Calculated properties

Compound	Symmetry	Case	Functional	Remark	Result	lab value
AlGaY2	P4/mmm, No. 123	-	rSCAN	-	near-Fermi-level density of states (DOS, window half-width ≈ 0.2 eV) 0.359 states/eV per atom; mean magnitude of the group velocity on the Fermi surface 5.421 10⁵ m/s	-
Mg3Nb2O8	R-3m, No. 166	-	r2SCAN+D3(BJ)	-	frequency of the highest optical mode at Γ in the computed cell 870.1 cm^-1	-
ZrVSb	I4/mmm	-	r2SCAN+D3(BJ)-ATM	-	volume per atom 19.3 A^3/atom	-
Hf4InNb4Sn	Cmmm, No. 65	-	r2SCAN meta-GGA	-	near-Fermi-level density of states (DOS, window half-width ≈ 0.2 eV) 0.799 states/eV per atom	-
alpha-Bi2Se3	-	-1.5% axial strain in the [0001] direction	r2SCAN+D3(BJ)	-	frequency of the lowest Γ-point optical mode (negative values denote imaginary frequencies) 40.91 cm^-1	-
C15 Cr2Nb	Fd-3m, No. 227	biaxial ε_∥ = +1.5%, (001) plane	AM05	-	volume per atom 13.6 A^3/atom	unstrained Cr2Nb (Fd-3m): volume 14.13 Å³/atom (diffraction)
Mg6S2SeTe3	P1, No. 1	-	HSE06 hybrid DFT	-	computed bandgap energy 3.12 eV	-
LiNa2S4Ta	P-42m, No. 111	+2% [100] uniaxial strain, lateral dimensions fixed	PET-OMat-S+D3(BJ) (machine-learned potential)	-	frequency of the lowest Γ-point optical mode (negative values denote imaginary frequencies) 33.01 cm^-1	-
AgCu2Pd3	P-3m1, No. 164	[11-20]–[0001] shear strain: +1.2%	HSE06 hybrid DFT	-	near-Fermi-level density of states (DOS, window half-width ≈ 0.2 eV) 0.318 states/eV per atom; energy difference ΔE with respect to the unstrained lattice 0.272 meV per atom; stress in shear 0.521 GPa	-
In2NbO8V	P2, No. 3	-	LAK	-	electron effective mass m* 2.43 m0	-
Mo4NbTa7	I4/mmm, No. 139	-	HSE03	-	volume per atom 17.1 A^3/atom	-
C2CsInS6	R-3, No. 148	-	r2SCAN meta-GGA	doubtful	electron effective mass m* 0.73 m0	-
AsPRh2Ti2	P-4m2, No. 115	-	GGA-PBEsol	-	E_form -0.96 eV atom⁻¹	-
NaPt2Se3	R-3m, No. 166	-	HSE06 hybrid DFT	-	electron effective mass m* 0.32 m0	-
CuAgIn4	P4/mmm	-	HSE06 hybrid DFT	-	bulk modulus B_0 55 GPa	-
AlB2InN4	Pm, No. 6	-	r2SCAN meta-GGA	without LO-TO splitting	top zone-centre optical mode 1077 cm^-1	-